DFT results

We ran r2SCAN+D3(BJ) on CO2 phase III (at 4 gigapascals) (remark: doubtful: two programs disagree under rVV10) and found that its hole effective mass (harmonic mean over directions) is 2.179 m₀.

We ran r²SCAN on AsCa2Cs2P [#119] (remark: doubtful) and found that its hole effective mass (harmonic mean over directions) is 1.286 m₀.

When Bi3S3ScTe3 [#6] is calculated with r2SCAN+rVV10, the hole effective mass (harmonic mean over directions) is 0.289 m₀.

When CrO12W3 [#8] (at 5 gigapascals) is calculated with GGA-PBEsol (remark: doubtful), the hole effective mass (harmonic mean over directions) is 1.608 m₀.

We ran GGA-PBEsol on MgSe4Zn3 [#9] and found that its hole effective mass (harmonic mean over directions) is 0.332 m₀ and its E_rel (reference: Cm ordering, 42% unlike pairs) is -1.339 meV per atom.

We ran r²SCAN on Ba3Nb2O9Sr [#164] (sheared by +4.5% between the [0001] and [11-20] axes) (remark: doubtful) and found that its hole effective mass (harmonic mean over directions) is 2.114 m₀.

When CSe2 [#205] is calculated with rev-vdW-DF2, the hole effective mass (harmonic mean over directions) is 1.157 m₀.

We ran mBJ on rock-salt OZn [#225] (under uniaxial strain of -1% in the [111] direction) (remark: doubtful) and found that its hole effective mass (harmonic mean over directions) is 0.931 m₀. When unstrained OZn (wurtzite, P63mc) is measured, the hole mass is 0.59 m_e.

When BaCa2SrTe8 [#89] is calculated with r²SCAN, the hole effective mass (harmonic mean over directions) is 0.348 m₀.

When AgAlGeO4 [#82] ((001) in-plane biaxial strain of -2.4%) is calculated with HLE17 (remark: doubtful), the hole effective mass (harmonic mean over directions) is 4.007 m₀.

We ran mBJ on NbO6Pb2Y [#12] and found that its hole effective mass (harmonic mean over directions) is 0.887 m₀.

We ran LAK on alpha-SSn ((001) in-plane biaxial strain of +1.6%, no out-of-plane cell relaxation) and found that its hole effective mass (harmonic mean over directions) is 0.699 m₀. As measured, unstrained SSn (orthorhombic, Pnma) has a hole mass of 0.95 m_e (density-of-states).

We ran r²SCAN on InN4Sc3 [#15] ((001) in-plane biaxial strain of +3%, no out-of-plane cell relaxation) and found that its hole effective mass (harmonic mean over directions) is 0.524 m₀, its strain energy Es is 30.94 meV per atom and its mean in-plane stress σ∥ (positive = tensile) is 13.58 GPa.

We ran r2SCAN+D3(BJ)-ATM+SOC on C5H3BrN2O2 [#1] (at 4 gigapascals) (remark: doubtful) and found that its hole effective mass (harmonic mean over directions) is 2.046 m₀.

We ran r²SCAN on Br3Cl4Cs4IPb2 [#38] and found that its hole effective mass (harmonic mean over directions) is 0.445 m₀ and its median photon energy of the optical transitions is 7.518 eV.

When Ca3Ir2O6 [#167] is calculated with r²SCAN (remark: doubtful), the hole effective mass (harmonic mean over directions) is 2.841 m₀.

We ran BLYP on Sr4AsBr5 [C2/m] and found that its hole effective mass (harmonic mean over directions) is 0.856 m₀.

We ran rev-vdW-DF2 on 3R-CCl2Lu2 (at 2 gigapascals) and found that its hole effective mass (harmonic mean over directions) is 0.874 m₀.

We ran r2SCAN+D3(BJ) on C22H10Cl4N2 [#2] (at 3 gigapascals) (remark: doubtful) and found that its hole effective mass (harmonic mean over directions) is 1.506 m₀.

We ran r2SCAN+D3(BJ) on wurtzite SZn [#186] (sheared by +1.2% between the [1-100] and [11-20] axes) and found that its hole effective mass (harmonic mean over directions) is 0.449 m₀, its strain energy Es is 0.304 meV per atom and its stress in shear is 0.423 GPa. In the lab, unstrained SZn (P63mc) shows a hole mass of 0.49 m_e (in the basal plane, top).

When TiSn3S7Se [R3m] (+2% uniaxial strain along [0001], other dimensions held) is calculated with HSE (remark: doubtful), the hole effective mass (harmonic mean over directions) is 0.965 m₀.

When Al2TeS4 [C2/m] (+4.5% shear strain between [010] and [100]) is calculated with GLLB-SC, the hole effective mass (harmonic mean over directions) is 1.131 m₀.

We ran rSCAN on As2Ba3O8 [#166] and found that its hole effective mass (harmonic mean over directions) is 2.309 m₀.

We ran r²SCAN on O8P2PbTi [#12] (cell parameters taken from CaTiP2O8) and found that its hole effective mass (harmonic mean over directions) is 1.032 m₀.

When Al3As7Ga3In [#160] ((0001) in-plane biaxial strain of -1.5%) is calculated with r2SCAN+D4, the hole effective mass (harmonic mean over directions) is 0.264 m₀, the strain energy Es is 5.537 meV per atom and the mean in-plane stress σ∥ (positive = tensile) is -2.596 GPa.

We ran r2SCAN+D3(BJ) on Bi4MgO8Sr [#8] (remark: doubtful) and found that its hole effective mass (harmonic mean over directions) is 1.594 m₀.

When BiI6InNa2 [#146] ((0001) in-plane biaxial strain of +1%) is calculated with r²SCAN, the hole effective mass (harmonic mean over directions) is 0.485 m₀.

When Li10P2Se12Si [#105] is calculated with r²SCAN, the hole effective mass (harmonic mean over directions) is 2.764 m₀.

When Mg2Pb3S5 [#12] is calculated with mBJ, the hole effective mass (harmonic mean over directions) is 0.321 m₀.

We ran PBEsol+D3(BJ) on Mg3PbSeTe3 [#25] and found that its hole effective mass (harmonic mean over directions) is 0.707 m₀.

When AlGaSe2 [#8] is calculated with HLE17, the hole effective mass (harmonic mean over directions) is 0.604 m₀.

When C3H9Br2IS [#15] is calculated with GGA-PBEsol (remark: doubtful), the hole effective mass (harmonic mean over directions) is 3.796 m₀.